Task: estimate the HSE06 result for monoclinic Cl2 F1 Lu1 (C2/c, no. 15) (at a pressure of 16 GPa).
Answer: calculated band-gap energy 6.30 eV

Q: What does HSE06 give for rhombohedral As2 In4 N1 P1 (R3m, no. 160) (uniaxially strained by +2% along [11̄00])?
A: The calculated band-gap energy is 0.00 eV.

Task: estimate the DD-RSH-CAM result for KF (Fm-3m) (-0.8% biaxial strain in the (111) plane).
Answer: calculated band-gap energy 12.52 eV
When unstrained KF (Fm-3m) is measured, the band gap is 10.9 eV.

Task: estimate the HSE06 result for Y3IrAg2 (P-3m1).
Answer: calculated band-gap energy 0.00 eV

Task: estimate the LDA result for trigonal B1 Ga2 P3 (P3m1, no. 156).
Answer: calculated band-gap energy 0.68 eV

Task: estimate the HSE06 result for tetragonal Ga2 Si1 Te1 (I4̄2d, no. 122) (uniaxially strained by +1% along [001]).
Answer: calculated band-gap energy 1.42 eV

Task: estimate the GGA-PBEsol result for Tl2H2I3Br (Fmm2) (-1% biaxial strain in the (001) plane).
Answer: calculated band-gap energy 1.59 eV

Task: estimate the HSE06 result for LuScB2O6 (R-3).
Answer: calculated band-gap energy 6.59 eV

Task: estimate the HSE06 result for rhombohedral C2 Mo2 Nb1 (R3̄m, no. 166).
Answer: calculated band-gap energy 0.00 eV

Task: estimate the LDA result for orthorhombic Rh5 W3 (Amm2, no. 38) (at a pressure of 3 GPa).
Answer: calculated band-gap energy 0.00 eV

Task: estimate the GLLB-SC result for orthorhombic barium disulfide (Immm, no. 71) (+3.6% biaxial strain parallel to (010)).
Answer: calculated band-gap energy 2.30 eV
In experiments on BaS2 (C2/c), the band gap is 2.72 eV (nanostructure, diffuse reflectance).

Task: estimate the HSE06 result for orthorhombic bismuth oxysulfide (Pnnm, no. 58) (ε = +1% along [001], all other strain components zero).
Answer: calculated band-gap energy 1.62 eV

Task: estimate the PBEsol+D3(BJ) result for monoclinic Ca4 N4 S1 Se1 (C2, no. 5).
Answer: calculated band-gap energy 0.00 eV

Q: What does HSE06 give for orthorhombic Be1 Se2 Zn1 (Pmc2₁, no. 26)?
A: The calculated band-gap energy is 3.49 eV.

Q: What does rSCAN give for cubic Ga1 Ir2 Sc1 (Fm3̄m, no. 225) ((110) in-plane biaxial strain of +2%, no out-of-plane cell relaxation)?
A: The calculated band-gap energy is 0.00 eV.

Task: estimate the HSE06+D3(BJ) result for monoclinic ordered In₁.₅Al₀.₅S₃ (Cm, no. 8) (shear strain of +1.2% between the [100] and [010] directions) (remark: doubtful: the cells may differ in a second way, such as a distortion that only some of them made, so their differences needn't come from the stated change).
Answer: calculated band-gap energy 1.52 eV